C4H4F3LiO6S (P21/c): theory against experiment

Volume
- calculated, r²SCAN+rVV10: 10.72 Å³/atom
- experiment: 11.26 Å³/atom (110 K, diffraction)